Simulation summary

- cinnabar (HgS) [P3221]: HSE06+D3 V/N 25.4 Å³ per atom; vs measured: volume = 23.55 Å³/atom (diffraction)
- Zn3SeTe2 [C222], +1.5% biaxial strain in the (001) plane: HSE06 hybrid DFT V/N 24.7 Å³ per atom
- Al2 Ta1 Ti2 W3 [C2, No. 5]: DFT (PBEsol) V/N 15.7 Å³ per atom
- Zn3S2Se [P-4m2]: r2SCAN meta-GGA V/N 20.6 Å³ per atom